Calculated properties

Formula	Space group	System	Method	Remark	Result	lab value
B2 YMg	Pm3̄m	-	BLYP	-	c33 47.2 GPa; c44 33.1 GPa; c66 33.1 GPa	C44 39 GPa
HoRh2	Fd-3m	-	r²SCAN	-	a 7.461 Å	a = 7.426 Å (C15 Cu2Mg type)
α-manganese orthosilicate	-	-	PBEsol	-	a 10.447 Å; unit-cell edge length b 6.212 Å; unit-cell edge length c 4.878 Å	a = 10.6, b = 6.258, c = 4.903 Å (diffraction, on the paper's own axes)
Na2Ta4O11	R-3c	-	RPBE	-	formation enthalpy -2.58 eV atom⁻¹	-
2H-SnS2	P-3m1	-	RPBE	it relaxed far from the starting structure; from a calculation that gave no moduli	c11 84.0 GPa; c12 20.6 GPa; c13 0.3 GPa; c33 1.4 GPa; c44 0.2 GPa; c66 31.7 GPa	C33 39 GPa (2H (also labelled 1T), trigonal berndtite, single crystal, 295 K, rho*v_L^2 from time-domain Brillouin scattering velocity)
RbBO2	R-3c	-	r²SCAN	-	atomization energy per atom 5.57 eV atom⁻¹	-
magnesium chromite (MgCr₂O₄)	Cmcm	-	revPBE	in its own antiferromagnetic order	net magnetization 0.00 μB/atom	-
KCu₃S₂	C2/m	-	HSEsol	-	calculated energy gap 1.50 eV	band gap 1.46 eV (powder, UV-vis absorption)
luberoite (Pt₅Se₄)	-	-	revPBE+D3	-	a 6.588 Å; unit-cell edge length b 4.589 Å; unit-cell edge length c 11.074 Å; unit-cell angle β 101.42 °	a = 6.584, b = 4.602, c = 11.1 Å (single crystal, X-ray diffraction, on the paper's own axes)
mercury chromium selenide (HgCr₂Se₄)	Fd3̄m	-	vdW-DF3-opt2	-	speed of sound for longitudinal waves 3.92 km s⁻¹; speed of sound (shear) 1.86 km s⁻¹; Debye temperature TD 219 K	Debye temperature 540 K (spinel, high temperature range)
NaCl-type strontium selenide	-	-	BEEF-vdW	-	bulk modulus B0 39 GPa	bulk modulus 45 GPa (powder, high-pressure X-ray diffraction)
ZrIrSn	P6̄2c	-	OFR2	-	formation enthalpy -0.81 eV atom⁻¹	-
fluorite calcium fluoride	-	-	vdW-DF3-opt2	-	cell volume per atom 13.4 Å^3/atom	volume 13.59 Å³/atom (diffraction)
Ti2CS	P63/mmc	-	vdW-DF2	-	formation enthalpy -1.19 eV atom⁻¹	-
NaCl-type gadolinium nitride	-	-	LDA	-	a 4.881 Å	a = 4.98 Å (rocksalt)
K2ReH9	P-62m	on the r2SCAN structure	evGW0	-	calculated direct gap Eg^dir 8.36 eV	-